| Crystal | Space group | System | observed | Theory | Result |
|---|---|---|---|---|---|
| Cu3Se2Te | P3m1, trigonal | biaxial ε∥ = +1%, (0001) plane | - | PET-OMAD-S (machine-learned potential) | mean atomic volume 20.6 Å^3/atom |
| bismuth sodium titanate | P4mm, tetragonal | - | Bi0.5Na0.5TiO3 (rhombohedral perovskite, R3c): band gap = 3.07 eV (powder, UV-vis absorption) | PBE | calculated band gap 2.43 eV |
| Na4Ag4SeSTe2 | I4mm | +2.4% biaxial strain in the (001) plane | - | r2SCAN | a-axis lattice constant 6.293 Å; unit cell dimension c 14.38 Å; calculated density 5.187 g/cc; average distance from each atom to its closest neighbor 2.855 Å; minimum distance from Ag to its nearest neighbors 2.720 Å; maximum first-shell bond length around silver 3.226 Å |
| RbScTi2O6 | I-42m, tetragonal | 10 GPa | - | r2SCAN | conduction-band effective mass 1.33 m0 |
| L12 FeNi3 | Pm-3m | - | C44 = 124 GPa (298 K), ordered moment = 2.97 μB (for Fe, neutron diffraction) | PBE | C44 128.0 GPa; highest spin magnetic moment among all atomic sites 2.897 μ_B |
| In3PAs2 | C222_1, orthorhombic | - | - | rev-vdW-DF2 | relative energy vs. I-4m2 ordering -1.900 meV per atom |
| Ca3VS4 | Pm-3m, cubic | - | - | PBEsol | mean atomic volume 20.4 Å^3/atom |
| Al4SeS3 | P3m1, trigonal | same cell size and shape as Ga4SeS3 | - | PBE+D3(BJ) | lowest Γ-point phonon frequency excluding acoustic modes (imaginary reported as negative) 30.66 1/cm; average electronic part of the relative permittivity 6.215; direction-averaged n(0) 2.493; birefringence Δn (ne − no) -0.286 |
| CaCuP | P63/mmc | +0.75% biaxial strain in the (0001) plane | - | PBEsol | average DOS within approximately ±0.2 eV of the Fermi level 0.074 states/eV per atom; strain energy Es 1.266 meV per atom; avg. in-plane stress (+ = tension) 1.616 GPa |
| InGaN2 | R-3m, rhombohedral | 4 GPa | - | optB88-vdW | mean atomic volume 11.4 Å^3/atom |
| P5Cl2 | R-3m, rhombohedral | - | - | PBE+D3(BJ) | calculated density 2.977 g/cc; average distance from each atom to its closest neighbor 2.431 Å; a-axis lattice constant 3.312 Å; unit cell dimension c 39.78 Å; mean bond length between the Cl site and its 3 nearest neighbours 2.667 Å |
| VOTe | Pmn21 | - | - | PBEsol | calculated density 6.428 g/cc; average distance from each atom to its closest neighbor 2.196 Å; a-axis lattice constant 3.242 Å; cell parameter along the b axis 5.776 Å; unit cell dimension c 5.367 Å; mean bond length between the Te site and its 2 nearest neighbours 2.762 Å |
| BaPd2CSe | P4mm, tetragonal | biaxial ε∥ = +1%, (100) plane | - | PBE | average DOS within approximately ±0.2 eV of the Fermi level 0.365 states/eV per atom |
| CaPb2Zr3O9 | Amm2, orthorhombic | under uniaxial strain of +1% in the [010] direction | - | PBEsol | calculated direct band gap 3.347 eV |
| Ge3Si | P-6m2, hexagonal | - | - | GFN1-xTB (tight binding) | lowest Γ-point phonon frequency excluding acoustic modes (imaginary reported as negative) 45.14 1/cm |
| TaNb3Co12 | Pmm2, orthorhombic | - | - | SevenNet-0 (machine-learned potential) | G_Hill 37.40 GPa; VRH Young's modulus 105.6 GPa; isotropic Poisson ratio (VRH) 0.412; polycrystalline longitudinal sound velocity 4.995 km s⁻¹; isotropic aggregate VS 1.931 km s⁻¹; Debye temperature ΘD from the average sound velocity 284.1 K |